{"compound": "tetragonal Cr2MoV3W2", "space_group": "I4mm", "method": "MACE-MPA-0 (machine-learned potential)", "bulk modulus [GPa]": 299}
{"compound": "cubic Mn4NbTi", "space_group": "F-43m", "method": "GGA-PBEsol", "elastic constant C44 [GPa]": 79.19, "largest spin moment on one atom [μB]": 0.557, "Poisson's ratio (Hill average)": 0.362, "longitudinal speed of sound in a polycrystal [km/s]": 6.182, "transverse speed of sound in a polycrystal [km/s]": 2.876, "elastic Debye temperature [K]": 415.4}
{"compound": "Lu3CoNi2", "space_group": "P4/mmm", "method": "GGA-PBEsol", "computed band gap [eV]": 0.00}
{"compound": "monoclinic Ga3Sr2Zn", "space_group": "Cm", "method": "HSE03", "computed band gap [eV]": 0.00}
{"compound": "rhombohedral H4TeY2", "space_group": "R-3m", "method": "mBEEF", "remark": "doubtful", "hole mass (harmonic mean over directions) [m_e]": 0.171}
{"compound": "triclinic MoNi10V", "space_group": "P-1", "method": "GGA-PBEsol", "density of states within about 0.4 eV of the Fermi level [states/eV per atom]": 1.062, "shear modulus (Hill average) [GPa]": 104.5, "Young's modulus (Hill average) [GPa]": 274.1, "highest zone-centre vibration of the computed cell [cm⁻¹]": 293.9, "energy of mixing from VNi5 and MoNi5 in the C2/m structure [meV/atom]": 0.445, "Poisson's ratio (Hill average)": 0.312}
{"compound": "tetragonal In2O5Pb3Se", "space_group": "P4/mmm", "method": "GGA-PBEsol", "volume [Å³ per atom]": 17.0}
{"compound": "NbRuCo2", "space_group": "P4/mmm", "system": "+1.5% shear strain between [001] and [110]", "method": "LDA", "density of states within about 0.2 eV of the Fermi level [states/eV per atom]": 1.020, "mean Fermi velocity [10⁵ m/s]": 3.387, "energy relative to the unstrained cell [meV/atom]": 1.627, "shear stress [GPa]": 2.848}
{"compound": "tetragonal Cl4K2Se", "space_group": "I4/mmm", "system": "using the K2TeCl4 cell parameters", "method": "HSE", "lowest optical phonon at the zone centre (negative if imaginary) [cm⁻¹]": 51.10}
{"compound": "Nb10PbSi", "space_group": "C2/m", "method": "SevenNet-0 (machine-learned potential)", "bulk modulus [GPa]": 164}
{"compound": "hexagonal BiISe", "space_group": "P6_3mc", "method": "r²SCAN+D4", "mean electron mass [electron masses]": 0.73}
{"compound": "orthorhombic HfO3Sr", "space_group": "Cmcm", "method": "N12", "mean electronic relative permittivity": 4.196, "long-wavelength refractive index (mean over directions)": 2.048}
{"compound": "Zr4Ge2CN", "space_group": "P-3m1", "method": "optB88-vdW", "volume [Å³ per atom]": 16.4}
{"compound": "orthorhombic O5Ta2", "space_group": "Pmmn", "system": "-3% uniaxial strain parallel to [010]", "experiment": "unstrained O5Ta2 (Pmmm): volume = 12.73 Å³/atom (diffraction)", "method": "GGA-PBEsol", "volume [Å³ per atom]": 13.6}
{"compound": "tetragonal BaMgO2", "space_group": "P4/nmm", "method": "PBEsol+D3(BJ)", "mean electron mass [electron masses]": 0.48}
{"compound": "RbZnAs", "space_group": "P63/mmc", "method": "GGA-PBEsol", "energy of formation [eV per atom]": -0.41}
{"compound": "monoclinic Mo2TaTi", "space_group": "C2/m", "method": "AM05", "energy of formation [eV per atom]": -0.08}
{"compound": "trigonal CdS3TeZn3", "space_group": "P3m1", "system": "under 0.5 GPa pressure", "method": "DD-RSH-CAM", "computed band gap [eV]": 1.57}
{"compound": "cubic Cu4MgY", "space_group": "F-43m", "method": "GGA-PBEsol", "density of states within about 0.2 eV of the Fermi level [states/eV per atom]": 0.457, "Drude plasma energy (mean over directions) [eV]": 4.595, "resistivity times mean free path, ρλ (mean over directions) [10⁻¹⁶ Ω m²]": 12.77}
{"compound": "tetragonal At3Ga2", "space_group": "I4_1/amd", "system": "+1.5% biaxial strain parallel to (110)", "method": "PET-MAD-S 1.6 (machine-learned potential)", "remark": "without LO-TO splitting", "top optical phonon [cm⁻¹]": 124}
{"compound": "monoclinic Au2HgS3SiTe", "space_group": "Cm", "method": "HSE", "computed smallest direct gap [eV]": 1.168}
{"compound": "tetragonal Al3GaN4", "space_group": "P-4m2", "system": "+2% biaxial strain parallel to (100)", "experiment": "Al3GaN4 (alloy, P63mc): band gap = 5.2 eV (film, doped, 295 K, photoluminescence)", "method": "ωB97X", "computed smallest direct gap [eV]": 9.493}
{"compound": "cubic Ba2MnO6Zr", "space_group": "Fm-3m", "method": "HSE", "remark": "not the ground state", "lowest optical phonon at the zone centre (negative if imaginary) [cm⁻¹]": 129.6}
{"compound": "orthorhombic CN", "space_group": "Pnnm", "system": "+1% biaxial strain parallel to (010)", "method": "r²SCAN", "volume [Å³ per atom]": 6.3}